DFT results

At the GGA-PBEsol level, Y₃In₂Al₃N₈ (Cm) (biaxial ε∥ = -2.4%, (001) plane) shows a computed band gap of 1.19 eV. Measurements on unstrained MoN (P63mc) find a band gap of 0 eV (a metal, no gap). At the WC level, δ-molybdenum mononitride (P6₃mc) (uniaxially strained by +1% along [0001]) shows a computed band gap of 0.00 eV. According to HSEsol, HfWSi₂O₈ (C2/m) has a computed band gap of 0.00 eV. According to r²SCAN, HfTiSe4 (Cmmm) (+4.5% uniaxial strain along [100]) has a computed band gap of 0.00 eV. At the GW (G₀W₀@LDA) level, WMoSTe₃ (P3m1) (biaxial ε∥ = +1%, (0001) plane) (remark: doubtful: the step to a band edge, which was taken from another method's bands, may not hold here) shows a computed band gap of 0.56 eV. According to GW (G₀W₀@PBE), ordered AlSe₀.₅S₀.₅ (P6̄m2) has a computed band gap of 2.12 eV. According to r²SCAN, NbTi₂Si₂Ge (P2/m) (biaxial ε∥ = +3%, (001) plane) has a computed band gap of 0.00 eV. According to GGA-PBE, In2GaAlAs4 (Pm) (-3% biaxial strain in the (100) plane) has a computed band gap of 0.00 eV. According to HSEsol, β-pearl ash has a computed band gap of 5.44 eV. In the lab, unstrained Pd3P2S8 (P-3m1) shows a band gap of 2.2 eV. At the PBE0@PBE level, Pd₃P₂S₈ (palladium thiophosphate) (P3̄m1) (biaxial ε∥ = -1.5%, (0001) plane) shows a computed band gap of 3.22 eV. According to GW (G₀W₀@LDA), HfSnS₄ (P3̄m1) (1 GPa) has a computed band gap of 1.70 eV. According to PBE0@PBE, BaPbSr2Hf4O12 (I4/mmm) (+1% biaxial strain in the (001) plane) has a computed band gap of 5.75 eV. At the GLLB-SC level, In3GaO6 (R3) shows a computed band gap of 3.35 eV. At the rev-vdW-DF2 level, ordered WSe₀.₅Te₁.₅ (P3̄m1) (2 GPa) shows a computed band gap of 0.46 eV. At the GGA-PBEsol level, Li₆CoMnN₄ (I222) (biaxial ε∥ = +1.5%, (001) plane) (remark: doubtful) shows a computed band gap of 0.00 eV. According to PBE+SOC, a sheet of SnSb2Te4 (-0.8% biaxial strain in its plane) has a computed band gap of 0.42 eV. Experimentally, unstrained CdSnO3 (Pnma) has a band gap of 3.0 eV (powder). According to GGA-PBEsol, CdSnO₃ (cadmium metastannate) (C2/m) (+2.4% (100) biaxial strain, out-of-plane dimension fixed) has a computed band gap of 0.70 eV. At the HSE level, a 2D form of ordered InSe₀.₅S₀.₅ (in-plane εxx = εyy = +1.2%) shows a computed band gap of 2.50 eV. In experiments on KCl (Fm-3m) at ambient pressure, the band gap is 8.5 eV. At the GW (G₀W₀@PBE) level, rock-salt KCl (Fm-3m) (at 4 GPa) shows a computed band gap of 8.56 eV. According to r²SCAN, InAl₅N₆ (R3) has a computed band gap of 3.37 eV. According to GW (G₀W₀@PBE), Sn2PtS4Se2 (P3m1) (at 1 GPa) has a computed band gap of 0.63 eV. According to HSE06@PBE, HfGeO₄ (hafnium germanate) (I4₁/a) has a computed band gap of 5.94 eV. According to GGA-PBE, CoNiCu2 (Pmm2) (+1% uniaxial strain along [001]) has a computed band gap of 0.00 eV. According to HSE, ordered Sc₀.₅Al₀.₅N (P4/mmm) (biaxial ε∥ = +3%, (100) plane) has a computed band gap of 1.76 eV. At the GGA-PBEsol level, KAlZr₂O₆ (P4/mmm) (remark: doubtful: the gap is so narrow that the bands may be crossed or inverted) shows a computed band gap of 0.06 eV. At the GGA-PBEsol level, Fe4Co5Pt (Cmmm) shows a computed band gap of 0.00 eV. According to HSE06@PBE, ordered GaSe₀.₅S₀.₅ (P3m1) (uniaxially strained by +2% along [112̄0]) has a computed band gap of 1.55 eV. At the GGA-PBEsol level, MnFeCo₂ (P4/mmm) shows a computed band gap of 0.00 eV. Measurements on ZrTiO4 (alloy, Pbcn) find a band gap of 3.65 eV (diffuse reflectance at room temperature). According to GGA-PBEsol, ZrTiO4 (Pmc21) has a computed band gap of 2.80 eV. At the HSE level, cubic PbZrO3 (Pm-3m) shows a computed band gap of 3.47 eV. When Ba2YNbO6 (Fm-3m) is measured, the band gap is 3.8 eV (powder, diffuse reflectance). According to GGA-PBEsol, Ba₂YNbO₆ (BYNO) (P4/mmm) has a computed band gap of 2.09 eV. According to GGA-PBEsol, MoNi (P4/mmm) has a computed band gap of 0.00 eV.